Simulation summary

RPBE run on tetragonal hafnia (remark: doubtful: it includes the strain energy of another functional's geometry) finished: E_f = -3.31 eV per atom [expt.: HfO2 (phase not stated): formation enthalpy -271.1 kcal/mol, or -3.919 eV/atom (298 K)]
DFT-PBEsol run on GaInLa (P6̄m2, no. 187) finished: unit-cell parameter a = 4.510 Å, c-axis length = 4.379 Å, calculated density = 6.965 g/cm^3, mean nearest-neighbour (NN) spacing = 2.870 Å, shortest center-to-vertex distance in the In coordination polyhedron = 2.604 Å, d_max from In to its first coordination shell = 2.604 Å
PBE+D3(BJ) run on HgSnSe₂ (P6̄m2, no. 187) finished: E_f = -0.09 eV per atom
DFT-PBEsol run on Al₃AsSb₂ (P3m1, no. 156), [0001], [11̄00] shear strain component = +4.5% finished: frequency of the lowest Γ-point optical mode (negative values denote imaginary frequencies) = 43.19 1/cm
AM05 run on ordered Sr₀.₅Ba₀.₅RuO₃ (Fm3̄m, no. 225), at 8 GPa (remark: doubtful) finished: electronic density of states near the Fermi level (within about 0.2 eV) = 0.708 states/eV per atom
DFT (LDA) run on Zr3Sn3N8 (Imm2) (remark: doubtful: it includes the strain energy of another functional's geometry) finished: E_f = -0.90 eV per atom
HSE06@PBE run on Ca₃NCl₃ (Pm3̄m, no. 221), at 1 GPa finished: theoretical lowest direct bandgap = 2.744 eV
PET-OMat-S (machine-learned potential) run on SnMg₂S₃ (P3̄m1, no. 164) finished: cell volume per atom = 20.3 Å³ per atom
PET-OMAD-S (machine-learned potential) run on rutile ZnF2 (P42/mnm), +0.8% biaxial strain in the (001) plane (remark: without LO-TO splitting) finished: top zone-centre optical mode = 494 1/cm [expt.: unstrained ZnF2 (P42/mnm): highest zone-centre phonon 522 cm⁻¹ (polarized Raman scattering at room temperature)]
r2SCAN+D3(BJ) run on calomel (mercury(I) chloride), (100) biaxial strain, ε = +2% finished: cell volume per atom = 27.3 Å³ per atom [expt.: unstrained HgCl (I4/mmm): volume 27.35 Å³/atom (diffraction)]
DFT-r2SCAN run on HgFe₂N₂O₈ (Fddd, no. 70) finished: max. atomic spin moment m_s = 3.650 μ_B
DFT (LDA) run on VSnS₄, 2D sheet finished: electronic density of states near the Fermi level (within about 0.2 eV) = 0.442 states/eV per atom, electron spin polarization in an energy window around E_F = 49.18 %, max. atomic spin moment m_s = 0.652 μ_B